DFT results

When SrClI [F-43m] is calculated with HSE06@PBE, the theoretical VBM–CBM gap is 5.34 eV.
When HfZrSnS6 [P3m1] (at 4 GPa) is calculated with DFT-PBE, the mean density of states in a window of roughly ±0.2 eV centred on E_F is 0.410 states/eV per atom.
We ran PBE+D3(BJ) on CuPt-ordered Ga0.5Al0.5As (+1% biaxial strain in the (0001) plane) and found that its volume is 23.2 Å³ per atom.
When ordered Cd0.5Zn0.5S [P-4m2] (-0.5% biaxial strain in the (110) plane) is calculated with PBE+D3, the volume is 22.0 Å³ per atom.
When CaPd5 [P6/mmm] is calculated with DFT-PBE, the mean density of states in a window of roughly ±0.2 eV centred on E_F is 0.848 states/eV per atom.
When Cs2AuAsBr6 [Fm-3m] (on the lattice of Cs2AuAsCl6) is calculated with DFT-PBEsol, the ⟨d_NN⟩ is 2.766 Å and the mean Br-site bond distance (CN = 2) is 2.572 Å.
We ran DFT-PBEsol on Ba2FeSnO6 [P4/mmm] (-0.75% uniaxial strain along [001]) and found that its maximum spin magnetic moment on a single atom is 2.895 Bohr magnetons, its elastic strain energy is 0.584 meV atom⁻¹ and its uniaxial stress (+ tensile, − compressive) is -1.754 GPa.
We ran DFT-PBE on TaW3 [Ama2] (+0.75% uniaxial strain along [001]) and found that its lattice parameter along the a axis is 5.123 Å, its b lattice parameter is 7.224 Å, its unit cell dimension c is 7.314 Å, its volumetric mass density is 17.97 g/cm3, its ⟨d_NN⟩ is 2.633 Å and its minimum first-shell distance around W is 2.561 Å.
When a two-dimensional structure of NbMoS4 is calculated with PW91+SOC (remark: doubtful: it includes the strain energy of another functional's geometry), the ΔE_f is -0.97 eV per atom.
When Cd2MnO4 [Fmmm] (at 7.5 GPa) is calculated with DFT-r2SCAN, the net spin moment is 0.00 Bohr magnetons per atom.
We ran DFT-PBE on Ag3Cu3SnP [Pmm2] and found that its ΔE_f is 0.12 eV per atom.
When ZrWGe2 [P-6m2] is calculated with DFT-PBE, the bulk resistivity × MFP, basal plane is 10.30 10⁻¹⁶ Ω m² and the ρ_0λ along c is 11.81 10⁻¹⁶ Ω m².
We ran MACE-MPA-0 (machine-learned potential) on ordered MgSe0.25Te0.75 [P-4m2] and found that its C44 is 18.18 GPa, its ν_H is 0.346, its polycrystalline P-wave velocity is 3.990 km s⁻¹, its transverse acoustic velocity v_T in polycrystalline form is 1.934 km s⁻¹ and its Debye temperature from elastic wave velocities is 203.2 K.
We ran DFT-PBE on aluminium tantalate [R-3m] and found that its volume is 9.7 Å³ per atom. When AlTaO4 (C2/m) is measured, the volume is 11.73 Å³/atom (diffraction).
We ran PBE+D3(BJ) on In3GaTe2Se2 [P3m1] (-4.5% uniaxial strain along [1-100], other dimensions held) (remark: without LO-TO splitting) and found that its ω_max(Γ) is 254 cm⁻¹.
When LaNi2Ge2 [I4/mmm] is calculated with vdW-DF-cx, the volume is 17.1 Å³ per atom.
We ran DFT (LDA) on ordered GeZr0.5Hf0.5O3 [P4/mmm] and found that its reciprocal of the direction-averaged inverse hole effective mass is 1.676 m_e.
When ordered Ge0.5Si2.5N4 [Pm] (+1.12% shear strain between [001] and [010]) is calculated with DFT-PBEsol, the reciprocal of the direction-averaged inverse hole effective mass is 1.028 m_e.
We ran DFT-HSE06 on BaCa2PAs [P4mm] and found that its theoretical VBM–CBM gap is 2.31 eV.
We ran SCAN on Ba3S2Se [P-6m2] and found that its C13 is 26.78 GPa, its C33 is 84.82 GPa, its C44 is 25.38 GPa, its ν_H is 0.280, its polycrystalline P-wave velocity is 4.016 km s⁻¹ and its transverse acoustic velocity v_T in polycrystalline form is 2.219 km s⁻¹.
We ran DFT-PBE on Li6Hf2O7 [C2/c] and found that its lattice parameter along the a axis is 10.43 Å, its b lattice parameter is 5.980 Å, its unit cell dimension c is 10.18 Å, its volumetric mass density is 5.431 g/cm3, its ⟨d_NN⟩ is 2.007 Å and its interaxial angle β in the conventional cell is 100.4 degrees. When it is measured, a = 10.416, b = 5.968, c = 10.159 Å (powder X-ray diffraction, on the paper's own axes).
When Fe2MnPtNi4 [Pmm2] is calculated with PET-OMat-S (machine-learned potential) (remark: not the ground state), the wavenumber of the lowest-lying optical phonon at the Brillouin zone centre (negative if imaginary) is 108.6 cm⁻¹.
When CrHfN2 [P4/mmm] is calculated with SevenNet-l3i5 (machine-learned potential), the wavenumber of the lowest-lying optical phonon at the Brillouin zone centre (negative if imaginary) is -131.4 cm⁻¹.
When ordered Sn0.5Ge0.5S0.25Se0.75 [Pm] is calculated with LDA (VWN), the reciprocal of the direction-averaged inverse hole effective mass is 0.345 m_e.
When cerium hexaboride [Pm-3m] is calculated with PET-OMat-S (machine-learned potential) (remark: without LO-TO splitting), the ω_max(Γ) is 1293 cm⁻¹. Experimentally, it has a highest zone-centre phonon of 1271 cm⁻¹ (single crystal, 300 K, Raman scattering).
We ran GLLB-SC on Li8HfO6 [R-3] (+3% uniaxial strain along [0001], other dimensions held) and found that its m_e* is 0.67 m_e.
We ran PET-OMAD-S (machine-learned potential) on ordered Cd0.5Zn0.5O [P3m1] (+2.4% biaxial strain in the (0001) plane, other dimensions held) and found that its wavenumber of the lowest-lying optical phonon at the Brillouin zone centre (negative if imaginary) is 72.17 cm⁻¹.
When ordered AlP0.5As0.5 [P-4m2] is calculated with PBE0, the theoretical smallest direct gap is 2.878 eV.
When Y2PBrCl2 [Pmmm] is calculated with DFT-PBEsol, the ΔE_f is -1.72 eV per atom.
We ran MACE-MPA-0 (machine-learned potential) on FePtPd6 [P4/mmm] and found that its K_0 is 176 GPa.
When FeCoNi [P3m1] (+3.6% shear strain between [0001] and [1-100]) is calculated with DFT-PBEsol, the theoretical VBM–CBM gap is 0.00 eV.
When Au3Cu3Bi2 [Amm2] is calculated with DFT-r2SCAN, the theoretical VBM–CBM gap is 0.00 eV.